First-principles data

K2MgZrO4 (F-43m) was studied in DFT (r2SCAN), where its theoretical direct band gap equals 2.554 eV.
Within PBE0@PBE, Cs2FI (R-3m) (at 6 GPa) is found to have a theoretical direct band gap of 5.474 eV.
ordered AlSe0.5S0.5 (R3m, No. 160) (pressure: 3 GPa) was studied in PBE+D3(BJ), where its theoretical direct band gap equals 2.384 eV.
vacancy-ordered double perovskite cesium chlorostannate was studied in GW (G0W0@PBE), where its theoretical direct band gap equals 5.235 eV. Experiment gives it a band gap of 3.9 eV (vacancy-ordered double perovskite).
Within WC, ScGaAlN3 (P3m1) is found to have a theoretical direct band gap of 2.554 eV.
Within DFT-PBE, a sheet of Ti4SSe7 (on the lattice of Sn4SSe7) is found to have a theoretical direct band gap of 0.470 eV.
A freestanding sheet of Ga1 Sb3 Se1 Te5 was studied in HSEsol, where its theoretical direct band gap equals 0.892 eV.
Al1 Ga2 Sb3 (P63mc, No. 186) was studied in RPBE+D3 (remark: doubtful: the gap is so narrow that the bands may be crossed or inverted), where its theoretical direct band gap equals 0.128 eV.
Within GW (G0W0@LDA), rhombohedral barium metatitanate (under biaxial strain of +2% in the (0001) plane) is found to have a theoretical direct band gap of 4.991 eV. In experiments on unstrained BaTiO3 (tetragonal, P4mm), the smallest direct gap is 3.13 eV (single crystal, 298 K, from k^2 extrapolation, optical absorption edge).
Al1 Ga1 In1 P3 (Imm2, No. 44) was studied in PBE+D3(BJ), where its theoretical direct band gap equals 1.408 eV.
InGaN2 (P3m1) (+2.4% uniaxial strain along [0001], other dimensions held) was studied in AM05, where its theoretical direct band gap equals 0.163 eV. In the lab, In0.5Ga0.5N (alloy, wurtzite, P63mc) shows a band gap of 1.75 eV (film, 295 K, optical absorption).
Within DFT (r2SCAN), Mo1 Se2 Te2 W1 (P3m1, No. 156) is found to have a theoretical direct band gap of 1.193 eV.